Computed values

formula, symmetry, system, method, result, measured
β-mercury sulfide, -, "substitutional lead impurity at the mercury site, 3.7% Pb doping", r²SCAN, lattice constant a 5.952 Å; mean distance from the doped site to its 4 nearest neighbours 2.776 Å; change in volume per atom 1.196 %, -
Ti8Si2C3N3, P-3m1, -, r²SCAN, lattice constant a 3.028 Å; lattice constant c 22.57 Å, -
monoclinic gallium telluride, C2/m, "substitutional nickel impurity at the gallium site (site 1 of 3), 1/18 substitution", r²SCAN+D3(BJ), lattice constant a 17.65 Å; lattice constant b 4.075 Å; lattice constant c 10.63 Å; mean distance from the doped site to its 4 nearest neighbours 2.518 Å; change in volume per atom -1.461 %, -
TiS2 (titanium disulfide), -, "substitutional bismuth impurity at the sulfur site in a sheet, 1/24 substitution", r²SCAN, lattice constant a 3.414 Å; height between the outermost atoms 3.642 Å; change in area per atom -0.559 %, -
CdAlSbSe, R3m, "substitutional gallium impurity at the aluminum site, 12.5% Ga doping", HSE, lattice constant a 4.351 Å; lattice constant c 21.25 Å; mean distance from the doped site to its 4 nearest neighbours 2.606 Å; change in volume per atom -0.013 %, -
IrAs3, Im-3, -, r²SCAN, lattice constant a 8.514 Å, a = 8.467 Å
BeHgGeSe4, I-4, "Ga substituting for Ge, 1 in 5", r²SCAN, lattice constant a 5.703 Å; lattice constant c 10.45 Å; mean distance from the doped site to its 4 nearest neighbours 2.412 Å; change in volume per atom -0.091 %, -
BaPt2P, I41/amd, "C substituting for P, 1 in 8", r²SCAN, lattice constant a 5.268 Å; lattice constant c 14.69 Å; mean distance from the doped site to its 4 nearest neighbours 2.032 Å; change in volume per atom -2.703 %, -
YHg3, P63/mmc, "Ag substituting for Hg, 1 in 18", r²SCAN, lattice constant a 6.619 Å; lattice constant c 4.910 Å; mean distance from the doped site to its 12 nearest neighbours 3.161 Å; change in volume per atom -0.791 %, -
WVS4, Cm, -, r²SCAN+D3(BJ), lattice constant a 12.09 Å; lattice constant b 3.170 Å; lattice constant c 5.503 Å; density 5.784 g/cm³; mean distance to the nearest neighbour 2.357 Å; β of the conventional cell 98.75 °, -
MnSe (manganese selenide), Amm2, -, r²SCAN, lattice constant a 3.776 Å; lattice constant b 11.57 Å; lattice constant c 6.537 Å, -
Ba4Au3, C2/m, -, r²SCAN, lattice constant a 17.23 Å; lattice constant b 4.778 Å; lattice constant c 8.173 Å; density 6.385 g/cm³; mean distance to the nearest neighbour 3.293 Å; β of the conventional cell 118.2 °, -